Calculations on Hf5CrCo4 in P4/mmm with HSE06 (remark: doubtful) yield an atomic volume of 17 A^3/atom. With PBEsol, we obtain for the lanthanum palladium oxide La3Pd2O7 in I4/mmm, no. 139 an atomic volume of 13 A^3/atom. Calculations on weberite-type La3NbO7 in Pnma, no. 62 (biaxially strained by +2.4% in the (100) plane) with r2SCAN yield an atomic volume of 16 A^3/atom. When unstrained La3NbO7 (Pnma) is measured, the volume is 14.94 Å³/atom (diffraction). Calculations on A15 Mo3Al (biaxially strained by +2.25% in the (111) plane) with EAM (force field) yield an atomic volume of 17 A^3/atom.